First-principles data

With HSE06@PBE, we obtain for the (110) surface of antifluorite Li2S (space group Fm-3m) (6.0 Å film) a calculated band gap of 4.1 eV.
With DFT (PBE), we obtain for MgZnO2 (space group P3m1) a calculated band gap of 1.9 eV. In the lab, MgZnO2 (alloy, P63mc) shows a band gap of 4.5 eV (film).
Calculations on the (100) ordered Ta0.2Nb0.8Ru surface (space group C2/m) (6.6 Å film) with r2SCAN meta-GGA yield a calculated band gap of 0.0 eV.
With HSE03, we obtain for the (11-20) Cd2HgS2Te surface (space group P3m1) (6.4 Å film) a calculated band gap of 2.0 eV.
With PW91, we obtain for the (100) Y3Au2 surface (space group P4/mbm) (4.0 Å film) a calculated band gap of 0.0 eV.
Calculations on the (11-20) surface of wurtzite AlN (space group P63mc) (9.3 Å film) with HSE06@PBE yield a calculated band gap of 4.3 eV. Experimentally, bulk AlN (P63mc) has a band gap of 6.19 eV (7 K).
With HSE06 hybrid DFT, we obtain for the (11-20) Al2NP surface (space group R3m) (3.4 Å film) a calculated band gap of 3.6 eV.
With DFT-LDA, we obtain for the (100) LiGaS2 surface (space group Pmn21) (17.1 Å film) a calculated band gap of 2.0 eV. In the lab, bulk LiGaS2 (orthorhombic Pna21) shows a band gap of 4.15 eV (single crystal, optical absorption).
With DFT (PBE), we obtain for the (001) rutile GeO2 surface (space group P42/mnm) (4.3 Å film) a calculated band gap of 0.7 eV. Experiment gives bulk GeO2 (rutile, P42/mnm) a band gap of 4.68 eV.
Calculations on Bi2O2Se (space group I4/mmm) with HSE06@PBE yield a calculated band gap of 1.2 eV.
With revPBE, we obtain for the (110) zinc blende SiC surface (10.8 Å film, hydrogen-capped) a calculated band gap of 1.9 eV. In the lab, bulk SiC (3C, F-43m) shows a band gap of 2.2 eV (298 K).
With r2SCAN meta-GGA, we obtain for SrCa5 (space group C2/m) a calculated band gap of 0.0 eV.
With DFT (PBEsol), we obtain for GaScAl2B2N6 (space group Cm) a calculated band gap of 2.6 eV.
Calculations on the (010) surface of MgZn3O4 (space group Cm) (6.5 Å film) with PBE0@PBE (remark: doubtful: differences from other cells or methods may come from unequal k-meshes, smearings or other settings) yield a calculated band gap of 4.3 eV. In the lab, Mg0.25Zn0.75O (alloy, wurtzite, P63mc) shows a band gap of 3.8 eV (film, 300 K, optical absorption).
With PBE+rVV10L, we obtain for a nanosheet of 3R-TaS2 (2 layers) a calculated band gap of 0.0 eV.
Calculations on the (010) surface of YTaO4 (space group P2/c) (10.7 Å film) with DFT (PBEsol) yield a calculated band gap of 4.2 eV. In experiments on bulk YTaO4 (P2/c), the band gap is 5.1 eV (powder, absorption edge and luminescence excitation).